[PET-OMat, harmonic, on a structure that the potential relaxed and DFT didn't] altaite (lead telluride) (remark: negative for an imaginary frequency, though too near zero to be told from a real one; without LO-TO splitting): top optical phonon = -8 cm-1; vs lab value: highest zone-centre phonon 31.69 cm⁻¹ (300 K, zone-centre TO phonon)